First-principles data

Compound, Symmetry, System, Method, Remark, Atomic volume [Å³/atom], measured
CaFeSi2O6, C2/c, +1% biaxial strain in the (100) plane, PET-OMat-S (machine-learned potential), -, 11.9, "unstrained CaFeSi2O6 (C2/c): volume = 11.27 Å³/atom (298 K, diffraction)"
vacancy-ordered double perovskite Rb2WCl6, Fm-3m, -3% biaxial strain in the (111) plane, revPBE, -, 30.8, "unstrained Rb2WCl6 (Fm-3m): volume = 27.42 Å³/atom (293 K, diffraction)"
K₂Na₃Ag₃Se₄, "Cm, monoclinic", -, DFT-PBE, -, 29.0, -
C1b NiMnSb, -, -, DFT (r2SCAN), -, 17.0, volume = 17.35 Å³/atom (diffraction)
CdSnSSe, "P4/mmm, tetragonal", at 4 GPa, SevenNet-0 (machine-learned potential), -, 22.9, -
ordered PbBr₀.₅I₁.₅, "P3m1, trigonal", -, BLYP+D3, -, 42.8, -
Be2Ge, Fm-3m, +1.5% biaxial strain in the (110) plane, DFT-PBEsol, -, 12.9, -
FeNiTi₂O₆, "R3, rhombohedral", +2% biaxial strain in the (0001) plane, DFT-PBE, -, 10.6, -
ordered Ba₀.₅Sr₀.₅MnO₃, "P4/mmm, tetragonal", -, DFT-PBEsol, not the ground state, 11.4, -
Li₂PbIn, "I4/mmm, tetragonal", -, PET-MAD-S 1.6 (machine-learned potential), -, 20.8, -
AlB₇N₈, "Fmm2, orthorhombic", -, r²SCAN+D3(BJ), -, 9.3, -
SnPbZrNbO6, Imm2, -, DFT (r2SCAN), -, 14.1, -
ordered GaSe₀.₅S₀.₅, "R3m, rhombohedral", -, PBE+D3(BJ), -, 23.1, -
SnGe3, R3m, -, DFT-PBE, -, 27.0, -
Cs₂LiScCl₆, "R3̄m, rhombohedral", -, DFT-PBEsol, -, 26.7, volume = 27.66 Å³/atom (diffraction)
CoFeN₂, "P4̄m2, tetragonal", -, DFT-PBEsol, -, 9.2, -